Calculations on Bi1 O4 Pt3 in Pm$\bar{3}$n with DFT (PBEsol) yield a formation energy of -0.4 eV per atom.
Calculations on MnIrGe in P-62m with r2SCAN+rVV10 yield a formation energy of -0.4 eV per atom.
Calculations on Fe1 In2 Se6 Si1 in C2 with r2SCAN+rVV10 yield a formation energy of -0.5 eV per atom.
With r2SCAN meta-GGA, we obtain for Pt3AgO in C2/m a formation energy of -0.2 eV per atom.
With r2SCAN+rVV10, we obtain for CrH3 in R-3c a formation energy of 0.1 eV per atom.
With r2SCAN meta-GGA, we obtain for Cr1 Na2 Te2 in Pnnm a formation energy of -0.8 eV per atom.
Calculations on Co2 Fe1 Mn1 in P4/mmm with r2SCAN meta-GGA yield a formation energy of -0.2 eV per atom.
With r2SCAN+rVV10, we obtain for S5 Sc2 Zr3 in P$\bar{6}$m2 a formation energy of -2.0 eV per atom.
With r2SCAN+D4, we obtain for Br1 I1 Ti1 in P3m1 a formation energy of -1.1 eV per atom.
With r2SCAN+rVV10, we obtain for Ni1 Sc2 Se5 in Cm a formation energy of -1.3 eV per atom.
With r2SCAN meta-GGA, we obtain for O12 Sr3 V4 in Im$\bar{3}$m a formation energy of -2.9 eV per atom.
Calculations on Hf1 Mn2 in R$\bar{3}$m with r2SCAN meta-GGA yield a formation energy of -0.2 eV per atom. When Hf1 Mn2 (P63/mmc) is measured, the formation enthalpy is -60.9 kJ/mol (powder, high-temperature direct synthesis calorimetry).
With r2SCAN+rVV10, we obtain for ordered Ge$_{0.4}$Si$_{0.6}$Se in C2 a formation energy of -0.2 eV per atom.
With r2SCAN meta-GGA, we obtain for Al1 Fe6 Ni2 in R$\bar{3}$ a formation energy of -0.1 eV per atom.
Calculations on Be1 Bi2 Sn1 in P3m1 with r2SCAN+rVV10 yield a formation energy of 0.0 eV per atom.
With r2SCAN+rVV10, we obtain for Fe4 Se5 V1 in C2/m a formation energy of -0.3 eV per atom.